Computed values

Sc₂InAlN₄ [R3̄m] was studied in DFT-PBEsol (remark: without LO-TO splitting), where its highest phonon wavenumber at q = 0 (without LO–TO splitting) equals 674 cm-1.
Li₂CdSiSeS₂Te [P1] was studied in DFT-r2SCAN, where its mean bond length at the S site for 4-fold coordination equals 2.400 angstrom.
HgSnN₂ [I4̄2d] (lattice fixed to that of CdSnN₂) was studied in DFT-PBEsol (remark: without LO-TO splitting), where its highest phonon wavenumber at q = 0 (without LO–TO splitting) equals 678 cm-1.
Within SevenNet-0 (machine-learned potential), Fe2PbO4 [Fd-3m] (remark: not the ground state) is found to have a minimum optical phonon frequency ω_min at the Γ point (imaginary modes negative) of 78.40 cm-1.
Pb₄SnS₃Se₂ [I4mm] was studied in PET-OMAD-S (machine-learned potential), where its mean atomic volume equals 26 A^3/atom.
SiAsS [P1̄] (+1.2% [100] uniaxial strain) was studied in HSE06+D3 (remark: doubtful: two programs disagree under rVV10), where its lattice parameter c equals 6.373 angstrom.
K2NiF4-type Sr₂TiO₄ (shear strain of +0.75% between the [001] and [110] directions) was studied in vdW-DF-C09, where its strain energy equals 0.172 meV atom⁻¹ and its shear stress equals 0.544 GPa.
Within DFT-r2SCAN, BaAg₂Cl₈ [I422] is found to have a me* of 0.97 mₑ.
Experiment gives ZnSe (F-43m) a band gap of 2.7 eV (bulk). Within TPSS, B1 ZnSe is found to have a theoretical bandgap energy of 0.0 eV.
Within MS1, AgC2N3 [Cmcm] is found to have a me* of 0.41 mₑ.
Within DFT-HSE06, CdBeSeTe [Pmm2] is found to have a theoretical direct band gap of 1.848 eV.
AlCd [P3̄m1] (periodic 4/4 multilayer) was studied in HSE12s, where its mean atomic volume equals 20 A^3/atom.
Within PET-MAD-S 1.6 (machine-learned potential), MgBeSi₂As₄ [I4̄] is found to have a modulus of rigidity (Hill average) of 40.99 GPa, a Young's modulus E in the Hill approximation of 102.3 GPa, an elastic stiffness c11 of 104.1 GPa, an elastic stiffness c12 of 47.95 GPa, an elastic stiffness c13 of 50.01 GPa and an elastic stiffness c33 of 103.6 GPa.
Within DFT-HSE06, PdCuMg2 [P4/mmm] is found to have an incompressibility of 82 GPa.
Within DFT-HSE06, TiCuAl₃ [P3m1] is found to have a near-Fermi-level density of states (DOS, window half-width ≈ 0.2 eV) of 0.462 states/eV per atom, a modulus of rigidity (Hill average) of 48.07 GPa, a Young's modulus E in the Hill approximation of 123.9 GPa, an elastic stiffness c11 of 157.0 GPa, an elastic stiffness c12 of 71.47 GPa and an elastic stiffness c13 of 57.20 GPa.
Within DFT-HSE06, KSrHf₂O₆ [P4/mmm] is found to have a near-Fermi-level density of states (DOS, window half-width ≈ 0.2 eV) of 0.451 states/eV per atom.
Within DFT-PBEsol, SrLa₂AlC [P4/mmm] is found to have an E_f of 0.0 eV per atom.
BP [R-3m] was studied in HSE03 (remark: doubtful: it includes the strain energy of another functional's geometry), where its energy relative to zinc blende equals 108.9 meV atom⁻¹.
Within PET-OMAD-S+D3(BJ) (machine-learned potential), In₅GaP₄As₂ [P1] is found to have a modulus of rigidity (Hill average) of 29.83 GPa, a Young's modulus E in the Hill approximation of 78.02 GPa, a maximum zone-centre vibrational frequency of the computational cell of 341.3 cm-1, an alloy formation enthalpy from the C222 parent compounds Ga₃P₂As and In₃P₂As of 7.122 meV atom⁻¹, a VRH Poisson's ratio of 0.308 and an estimated Vickers hardness (empirical correlation) of 4.504 GPa.
In₃Ga₃Sb₂AsP₃ [Cm] was studied in PET-MAD-S 1.6 (machine-learned potential), where its modulus of rigidity (Hill average) equals 31.73 GPa, its Young's modulus E in the Hill approximation equals 80.58 GPa, its maximum zone-centre vibrational frequency of the computational cell equals 333.8 cm-1, its alloy formation enthalpy from the Cm parent compounds In₃Ga₃Sb₂P₄ and In₃Ga₃Sb₂As₄ equals 0.350 meV atom⁻¹, its VRH Poisson's ratio equals 0.270 and its estimated Vickers hardness (empirical correlation) equals 4.791 GPa.
Within DFT (LDA), CaLaRu2Sn2 [P4mm] (+4.5% biaxial strain in the (001) plane) is found to have a mean atomic volume of 25 A^3/atom.
K₂Ca₂IBr₅ [P1] was studied in r2SCAN+rVV10, where its E_f equals -2.3 eV per atom.
Within optB88-vdW, Na2CuRhCl6 [R3] (remark: doubtful: it includes the strain energy of another functional's geometry) is found to have an E_f of -1.3 eV per atom.
MoNiAl₂ [Fm3̄m] (+2% isotropic strain within the (001) plane) was studied in DFT-HSE06, where its near-Fermi-level density of states (DOS, window half-width ≈ 0.2 eV) equals 0.676 states/eV per atom, its mean Fermi speed equals 4.947 10⁵ m/s and its ⟨σ∥⟩ (tension positive) equals 5.290 GPa.
Within DFT-PBEsol, CsRbPdH₄ [P4̄n2] is found to have an aggregate shear-wave velocity VS of 1.246 km s⁻¹ and a θD^el of 148.1 K.
delafossite ScCuO₂ [R3̄m] (-1.2% [0001] uniaxial strain) was studied in DFT-PBEsol (remark: without LO-TO splitting), where its highest phonon wavenumber at q = 0 (without LO–TO splitting) equals 708 cm-1.
Experimentally, CoPt (P4/mmm) has an ordered moment of 1.7 μB (for Co, on a powder). L10 CoPt [P4/mmm] (-1.2% uniaxial strain along [110]) was studied in BLYP, where its near-Fermi-level density of states (DOS, window half-width ≈ 0.2 eV) equals 1.098 states/eV per atom, its mean Fermi speed equals 3.922 10⁵ m/s, its spin polarization P close to the Fermi level equals -65.20 % and its largest local spin magnetic moment μ_spin equals 1.941 μ_B.
NbTiZnIn [P4mm] was studied in DFT-PBEsol, where its E_f equals -0.1 eV per atom.
Within DFT-r2SCAN, CaPbGa2O5 [Cm] is found to have a me* of 0.36 mₑ.
Within AM05, Ag3AuSn2 [P-3m1] (on the lattice of Pd3AuSn2) is found to have a near-Fermi-level density of states (DOS, window half-width ≈ 0.2 eV) of 0.338 states/eV per atom.
Cd₄Hg₂S₃Te₂Se [Cm] was studied in Stillinger-Weber (force field), where its aggregate shear-wave velocity VS equals 2.006 km s⁻¹ and its θD^el equals 219.2 K.
LiScPb₂O₆ [R3] (+1.6% [112̄0] uniaxial strain) was studied in DFT-PBEsol (remark: doubtful), where its εs equals 19.